TaNi2, (110) film, about 11 Å thick, with Ti for the outermost Ni
functional: GGA-PBE
vacuum work function: 4.43 eV

SnSi (space group I-4m2), (100) surface, 16.1 Å film
functional: GGA-PBE
vacuum work function: 4.14 eV

CoNiSi4 (space group P4/mmm), (101) surface, 6.2 Å film
functional: LDA
vacuum work function: 5.10 eV

Pd3Ni (001) (space group C2/c, No. 15), 4.4 Å slab
functional: GGA-PBEsol
vacuum work function: 5.27 eV

Ag, (10-10) film, about 7 Å thick
functional: GGA-PBEsol
vacuum work function: 4.48 eV

ZrTiSnSe6, neutral Se vacancy (next to 2 Ti and 1 Zr) in a sheet, 27 atoms/cell
functional: LDA
vacuum work function: 5.34 eV

HfNbC2 (11-20) (space group R-3m, No. 166), 9.7 Å slab
functional: GGA-PBEsol
vacuum work function: 3.73 eV

cubic dititanium carbide (001), 6.4 Å slab
functional: GGA-PBEsol
vacuum work function: 3.87 eV

bcc iron (111), 5.7 Å slab
functional: GGA-PBE
vacuum work function: 3.95 eV
lab value: work function = 4.81 eV (bcc, single crystal, (111) face, photoemission)

HfPtSi2 (100) (space group Pmn2_1, No. 31), 4.1 Å slab
functional: GGA-PBEsol
vacuum work function: 4.59 eV

ordered W0.5Mo0.5N (100) (space group Imm2, No. 44), 7.2 Å slab
functional: rev-vdW-DF2
vacuum work function: 4.69 eV

hexagonal close-packed lithium (0001), 7.6 Å slab
functional: RPBE
vacuum work function: 2.77 eV
lab value: Li (phase not stated): work function = 2.9 eV (polycrystal, flagged as not well substantiated, field emission)

MgNi2Ga (110) (space group Fm-3m, No. 225), 4.1 Å slab
functional: r²SCAN
vacuum work function: 3.84 eV

AuIn (110) (space group P4/mmm, No. 123), 5.3 Å slab
functional: r²SCAN
vacuum work function: 4.31 eV

α-tungsten monoboride (110) (space group I4_1/amd, No. 141), 6.6 Å slab
functional: r²SCAN
vacuum work function: 4.59 eV

nickel (001), 6.9 Å slab
functional: revPBE
vacuum work function: 4.76 eV
lab value: work function = 5.22 eV ((001) face)

Li2AgGe (110) (space group Fm-3m, No. 225), 8.7 Å slab
functional: rev-vdW-DF2
vacuum work function: 3.61 eV

ordered PdGe0.5Si0.5 (010) (space group Pmc2_1, No. 26), 18.8 Å slab
functional: r²SCAN
vacuum work function: 4.35 eV

TiReSi, (10-10) film, about 8 Å thick (on the ordered crystal's own axes), with W for the outermost Re
functional: GGA-PBEsol
vacuum work function: 4.61 eV

WMo2 (001) (space group Cmcm, No. 63), 4.4 Å slab
functional: r²SCAN
vacuum work function: 4.51 eV

ZrTeSe, two-dimensional crystal
functional: GGA-PBEsol
vacuum work function: 5.05 eV

tantalum disulfide (space group R-3m, No. 166), two-dimensional crystal, 1L
functional: optB88-vdW
vacuum work function: 5.27 eV
lab value: TaS2 (P63/mmc): work function = 5.6 eV

Hg2PBr (space group R3m, No. 160), two-dimensional crystal, thickness of 3 layers
functional: LDA
remark: doubtful
vacuum work function: 4.15 eV

CaGa3Si (space group I4mm), (100) surface, 9.0 Å film
functional: PBE+D3
vacuum work function: 3.90 eV

B2 HfRu (110) (space group Pm-3m, No. 221), 13.6 Å slab
functional: GGA-PBEsol
vacuum work function: 4.36 eV

copper (001), 3.6 Å slab
functional: GGA-PBE
vacuum work function: 4.65 eV
lab value: work function = 4.6 eV (single crystal, (001) face)

L11 NiCu (space group R-3m), (11-20) surface, 6.2 Å film
functional: LDA
vacuum work function: 4.87 eV

Cu3Ni (111) (space group Pm-3m, No. 221), 8.2 Å slab
functional: WC
vacuum work function: 4.97 eV

B2 nickel monoaluminide (110) (space group Pm-3m, No. 221), 12.1 Å slab
functional: GGA-PBE
vacuum work function: 4.57 eV
lab value: work function = 4.8 eV (single crystal, (110) face)

Sr2CuO2I2 (space group I4/mmm, No. 139), two-dimensional crystal, 1L
functional: PBE+D3(BJ)
vacuum work function: 5.93 eV

C40 chromium disilicide (0001) (space group P6_222, No. 180), 10.6 Å slab
functional: r²SCAN
remark: doubtful
vacuum work function: 4.21 eV
lab value: CrSi2 (P6222): work function = 3.7 eV

Si2CGe (11-20) (space group R3m, No. 160), 5.2 Å slab
functional: revPBE
vacuum work function: 4.59 eV